C18H16S2 (P-1): theory against experiment

Volume: calculated: r2SCAN+rVV10 9.21 Å³/atom | lab: 9.55 Å³/atom (100 K, diffraction)